When Li substituting for Mo in MoP2 (Cmc21) (1 in 12) is calculated with SevenNet-l3i5 (machine-learned potential), the substitution energy is 1.36 eV.
We ran r²SCAN on LaPd4Sn2 (001) (#136) (thickness t = 6.3 Å) and found that its work function is 3.82 eV.
We ran GGA-PBEsol on the P_As (q = 0) defect (site 2 of 5) in Ga6Al2P3As5 (#6) (32-site supercell) and found that its calculated widest gap near the Fermi level is 1.049 eV and its calculated gap between filled and empty levels is 1.049 eV.
When RuO2 (P42/mnm) is calculated with GGA-PBEsol, the volume is 10.3 Å³ per atom. Experimentally, it has a volume of 10.45 Å³/atom (diffraction).